DFT results

With r2SCANh, we obtain for CuAgB2S4 (I-4) (+2.4% biaxial strain in the (100) plane, other dimensions held) a calculated band gap of 2.91 eV. With r2SCAN+rVV10, we obtain for MnCo₂FeN (P4/mmm) a density of states within about 0.2 eV of the Fermi level of 0.584 states/eV per atom, a spin polarisation near the Fermi level of -59.41 % and a largest spin moment on one atom of 3.207 μB. With DFT-r2SCAN, we obtain for Zr₄Ga₂CN (P-3m1) a resistivity at 300 K of 32.9 μΩ cm. Calculations on KCa₄Sb₃ (P4/mmm) with DFT-HSE06 yield a mean electron mass of 0.46 electron masses. With GFN1-xTB (tight binding), we obtain for Ga₂Al₃P₃As₂ (R3m) (-0.5% (0001) biaxial strain) an energy relative to the unstrained cell of 0.489 meV/atom and a mean in-plane stress, positive in tension of -0.723 GPa. With DFT-r2SCAN, we obtain for Ba₃Lu₂O₇ (I4/mmm) a lowest optical phonon at the zone centre (negative if imaginary) of 59.48 cm⁻¹. Calculations on Bi4O4TeSe (Cmmm) with DFT-PBEsol yield a mean distance from Te to its 20 nearest neighbours of 3.588 Å. Calculations on CoAgTe₄ (P2/m) (at 1 GPa) with DFT (LDA) yield a density of states within about 0.2 eV of the Fermi level of 0.557 states/eV per atom. Calculations on Ti₂Ru (P-3m1) with r2SCAN+rVV10 yield a net moment of 0.41 μB per atom. Calculations on RbInW2O8 (P-3m1) with DFT-PBEsol (remark: without LO-TO splitting) yield a top optical phonon of 999 cm⁻¹. Calculations on NaCd₂GaS₄ (I-42m) with DFT-r2SCAN yield a mean electron mass of 0.21 electron masses. With DD-PBE0, we obtain for RbKCd₂Cl₄Br₂ (I4/mmm) a calculated band gap of 3.92 eV. Calculations on InAlPSb (P3m1) with TASK yield a mean electron mass of 0.14 electron masses. Calculations on Ti₂InO (P6₃/mmc) with MACE-MPA-0 (machine-learned potential) yield a shear modulus (Hill average) of 54.12 GPa, a Young's modulus (Hill average) of 142.8 GPa, an elastic constant C11 of 171.5 GPa, an elastic constant C12 of 75.69 GPa, an elastic constant C13 of 123.1 GPa and an elastic constant C33 of 263.5 GPa. With DFT-r2SCAN, we obtain for HfSiGe2O8 (Cmmm) a density of 6.849 g/cm³, a mean distance to the nearest neighbour of 1.861 Å, a lattice constant a of 6.209 Å, a lattice constant b of 6.386 Å, a lattice constant c of 5.868 Å and a mean distance from the Si site to its 6 nearest neighbours of 1.813 Å. With DFT-r2SCAN, we obtain for MnAlSn (I4mm) an elastic constant C33 of 204.5 GPa, an elastic constant C44 of 125.9 GPa, a Poisson's ratio (Hill average) of 0.226, a longitudinal speed of sound in a polycrystal of 6.012 km/s, a transverse speed of sound in a polycrystal of 3.576 km/s and an elastic Debye temperature of 476.2 K. With DFT-HSE06, we obtain for SnCu (P6/mmm) a calculated band gap of 0.00 eV. With DFT-HSE06, we obtain for LaCoSb2 (P4/nmm) (remark: doubtful) a volume of 25.2 Å³ per atom. With DFT-r2SCAN, we obtain for Ag₂MgSnS₃Se (Cm) a hole mass (harmonic mean over directions) of 0.442 m_e. Calculations on AgCuGa2O4 (P-6m2) with PBEsol+U (remark: doubtful) yield a hole mass (harmonic mean over directions) of 3.073 m_e. With BEEF-vdW, we obtain for Ta3Rh5 (Cmmm) (-0.8% biaxial strain in the (001) plane) a calculated band gap of 0.00 eV. Experimentally, unstrained FeSe2 (Pnnm) has a volume of 16.52 Å³/atom (198 K, diffraction). With DFT-r2SCAN, we obtain for marcasite-type iron diselenide (Pnnm) (+3% (010) biaxial strain) a volume of 17.3 Å³ per atom. Calculations on CoNi₂RhAl₄ (Pmmm) with DFT-PBEsol yield a volume of 12.0 Å³ per atom. Calculations on Ti₅NbAl₂C₄ (P3m1) with DFT-PBEsol yield an elastic constant C33 of 309.7 GPa, an elastic constant C44 of 136.8 GPa, a Poisson's ratio (Hill average) of 0.191, a longitudinal speed of sound in a polycrystal of 8.604 km/s, a transverse speed of sound in a polycrystal of 5.318 km/s and an elastic Debye temperature of 751.5 K.